DFT results

r2SCAN run on BaAl2Te4 in I422 finished: mean atomic volume = 36.1 Å³/atom [experiment: BaAl2Te4 (P4/nbm): volume = 34.77 Å³/atom (diffraction)]